Calculated properties

BaZrSe2S (#62) by r²SCAN+rVV10 => density ρ 5.31 g cm⁻³, decomposition energy ΔEd (compound minus competing phases) 9 meV per atom, E_coh per atom 5.36 eV atom⁻¹
Bi2Cu2Se5 (#12) by r²SCAN+rVV10 => density ρ 6.90 g cm⁻³, decomposition energy ΔEd (compound minus competing phases) 93 meV per atom, E_coh per atom 3.22 eV atom⁻¹, density of states at the Fermi energy 0.27 per eV per atom
Sr2FeRuO6 (#1) by HSE06 => computed E_gap 2.4 eV
Ba2SrPb2Sn4 (C2/m) by r²SCAN+rVV10 => incompressibility 38 GPa
RhGa3P2 (#8) by r²SCAN+rVV10 => atomic volume 18 A^3/atom
Hf2Si3Bi2 (#1) by r²SCAN+rVV10 => net spin moment 0.0 μB/atom
CdNiO2 (#166) by r2SCAN => spin-spiral energy gain over the lowest collinear state 1.0 meV per magnetic atom, magnitude of the spin-spiral wave vector q 247 ° per nm, modulation period of the spiral spin structure 15 Å, deviation from collinearity of the nearest mutually rotated spins in the spin spiral 77 °
Ga2Se (gallium(I) selenide) (#147) by r²SCAN+rVV10 => ΔEf -0.4 eV atom⁻¹
MgFe4V2O12 (#8) by r²SCAN+U => maximum magnetic moment on an individual atom 3.79 Bohr magnetons, μ_0M_s 0.00 T, magnetic energy difference ΔE = E_other − EFM (lowest-energy other order) -209 meV per magnetic atom
Zr2As2Te (#71) by r²SCAN+rVV10 => ΔEf -1.0 eV atom⁻¹
GaGeO2 (C2/m), no spin by r²SCAN+rVV10 => ΔEf -1.5 eV atom⁻¹
DyMn3Si (#129) by r2SCAN => ΔEf -0.4 eV atom⁻¹
Ru2B3 (P63/mmc) by r²SCAN+DMFT at 600 K with a fixed double counting => minimum of the magnetic-ion character at the VBM and at the CBM (DMFT, 0 if gapless or if the gap is set by a wide band) 0.00 %
Ni2MnO2(BO3) (P21/m) by r²SCAN+U => current spin polarization along the optimal direction 0.00 %, maximum altermagnetic spin splitting 0.00 eV, average altermagnetic (AM) splitting of opposite-spin bands 0.000 eV, energy of the lowest non-altermagnetic order relative to the lowest altermagnetic order -4.9 meV per magnetic atom
tetragonal Fe2B (I4/mcm) by r2SCAN => maximum magnetic moment on an individual atom 2.45 Bohr magnetons, μ_0M_s 1.97 T, absolute DOS spin polarization at EF 58 %, magnetic energy difference ΔE = E_other − EFM (lowest-energy other order) 164 meV per magnetic atom [lab value: ordered moment 1.9 μB (tetragonal CuAl2-type, for Fe), saturation magnetisation 1.596 T (tetragonal, 293 K)]
V3AsO8 (#113) by r²SCAN+U => density ρ 5.07 g cm⁻³, decomposition energy ΔEd (compound minus competing phases) 5 meV per atom, density of states at the Fermi energy 0.17 per eV per atom
NiGeRuO5 (#2) by r²SCAN+U => computed min. direct gap 0.74 eV
Pd7Se2 (#14) by r2SCAN => ΔEf -0.2 eV atom⁻¹
LuMg(NO3)5 (#1) by HSE06 => computed min. direct gap 5.76 eV, density ρ 2.41 g cm⁻³, decomposition energy ΔEd (compound minus competing phases) 7 meV per atom
Ti11B18C2 (#187) by r2SCAN => density ρ 4.57 g cm⁻³, decomposition energy ΔEd (compound minus competing phases) 4 meV per atom, E_coh per atom 6.84 eV atom⁻¹, density of states at the Fermi energy 0.12 per eV per atom
Mo3Cr (#223) by r2SCAN => ΔEf 0.2 eV atom⁻¹
La2TbTiO6 (#14) by r²SCAN+U (remark: 4f moments left out; the magnetic order is undecided) => net spin moment 0.1 μB/atom
La5HgAs2O (I4/mcm) by r2SCAN => ΔEf -1.6 eV atom⁻¹
Fe2Ni (I4/mmm), (102) surface by PBEsol => surface energy σ 2.8 J/m2